AuInAl (F-43m) by SevenNet-l3i5 (machine-learned potential) -> cell volume per atom 21.8 Å3/atom
HfVN$_{2}$ (P-6, hexagonal) by PET-OMat-S (machine-learned potential) -> lowest zone-center optical phonon frequency (negative if imaginary) 126.2 cm^-1
BaNi$_{2}$As$_{2}$ (C2/m, monoclinic), +1% (001) biaxial strain by DFT (PBE) -> average DOS within approximately ±0.2 eV of the Fermi level 0.759 states/eV per atom, strain energy 1.301 meV per atom, average in-plane stress (tensile positive) 1.088 GPa
Ni$_{3}$Sn$_{2}$Sb$_{2}$ (C2/m, monoclinic), -1% (001) biaxial strain by DFT (PBE) -> average DOS within approximately ±0.2 eV of the Fermi level 0.440 states/eV per atom, strain energy 1.818 meV per atom, average in-plane stress (tensile positive) -1.561 GPa
copper gallium oxide (Pna2$_{1}$, orthorhombic), -0.5% (100) biaxial strain by hybrid DFT (HSE06) -> calculated minimum vertical band gap 1.318 eV [measured: unstrained CuGaO2 (Pna21): band gap 1.47 eV (powder, diffuse reflectance absorption edge)]
CdMgZn$_{2}$Se$_{4}$ (P-42m, tetragonal), +0.8% (110) biaxial strain by DFT (PBE) -> lattice parameter a 5.896 Å, c 6.016 Å, density ρ 4.633 g cm⁻³, average nearest-neighbor distance 2.539 Å, minimum distance from Cd to its nearest neighbors 2.668 Å, longest Cd bond length in the first coordination shell 2.673 Å
LiCuTi4S8 (F-43m), +2% uniaxial strain along [111] by DFT (PBEsol) -> calculated electronic band gap 0.00 eV
CaZrMoO$_{6}$ (P312, trigonal) by DFT (PBEsol) (remark: without LO-TO splitting) -> highest optical phonon frequency at Γ 742 cm^-1
Sc$_{5}$InN$_{6}$ (C2/m, monoclinic), -0.5% (100) biaxial strain by PET-OMat-S (machine-learned potential) -> cell volume per atom 11.7 Å3/atom
SiGeO4 (P21) by DFT (PBEsol) -> lattice parameter a 4.982 Å, cell parameter along the b axis 8.435 Å, c 5.103 Å, density ρ 2.921 g cm⁻³, average nearest-neighbor distance 1.640 Å
ilmenite sodium antimonate (R-3, rhombohedral), +2.4% (0001) biaxial strain by revPBE -> cell volume per atom 15.1 Å3/atom [measured: unstrained NaSbO3 (R-3): volume 12.92 Å³/atom (diffraction)]
ScSbSeTe$_{2}$, two-dimensional crystal, uniaxially strained by +1% along a shortest lattice vector by DFT (LDA) (remark: doubtful) -> electron affinity 5.31 eV
2H-SiC (P63mc), started as wurtzite by DFT (PBE) -> structural energy difference relative to the R3m form 3.40 meV per atom
Ga3AlN4 (Pm), -2.25% biaxial strain in the (001) plane by HSE06@PBE -> calculated minimum vertical band gap 3.901 eV [measured: Ga3AlN4 (alloy, P63mc): band gap 3.95 eV (film, 106 nm, 300 K, spectroscopic ellipsometry)]
half-Heusler HoNiSb by MACE-MPA-0 (machine-learned potential) -> cell volume per atom 21.3 Å3/atom [measured: volume 20.46 Å³/atom (diffraction)]
MgPbF$_{6}$ (P4/mmm, tetragonal) by MACE-MPA-0 (machine-learned potential) -> cell volume per atom 18.8 Å3/atom [measured: MgPbF6 (R-3): volume 13.88 Å³/atom (diffraction)]
MgCd$_{2}$Te$_{3}$ (P6$_{3}$mc, hexagonal) by DFT (r2SCAN) -> C$_{33}$ 67.74 GPa, C$_{44}$ 11.50 GPa, Poisson's ratio (Voigt–Reuss–Hill average) 0.346, longitudinal wave velocity of the polycrystalline aggregate 3.385 km s⁻¹, S-wave velocity of the polycrystalline material 1.641 km s⁻¹, θ$_{D}$ from the mean sound velocity 168.2 K
TeSe$_{2}$ (P4$_{3}$2$_{1}$2, tetragonal) by AM05 -> CBM effective mass 0.23 m_0
Ta2O5 (Cmmm), -0.8% biaxial strain in the (001) plane by PET-OMAD-S (machine-learned potential) (remark: without LO-TO splitting) -> highest optical phonon frequency at Γ 863 cm^-1
Ba$_{3}$HfO$_{5}$ (I4/mcm, tetragonal) by SevenNet-0 (machine-learned potential) -> cell volume per atom 19.4 Å3/atom
MnPt$_{2}$CoB$_{2}$ (Cm, monoclinic) by DFT (PBEsol) -> average DOS within approximately ±0.2 eV of the Fermi level 0.739 states/eV per atom, spin polarization near E$_{F}$ -25.26 %, max. atomic spin moment m$_{s}$ 2.843 μB
NbWMo2S8 (Pmm2), -3% biaxial strain in the (010) plane by r2SCAN+D3(BJ) -> lattice parameter a 3.114 Å, cell parameter along the b axis 12.32 Å, c 5.403 Å, density ρ 5.806 g cm⁻³, average nearest-neighbor distance 2.391 Å, minimum distance from S to its nearest neighbors 2.385 Å
TiWCN (P3m1), -3% uniaxial strain along [0001] by hybrid DFT (HSE06) -> max. atomic spin moment m$_{s}$ 0.772 μB
ordered In$_{0.5}$Sc$_{0.5}$N (P3m1, trigonal) by WC -> CBM effective mass 0.20 m_0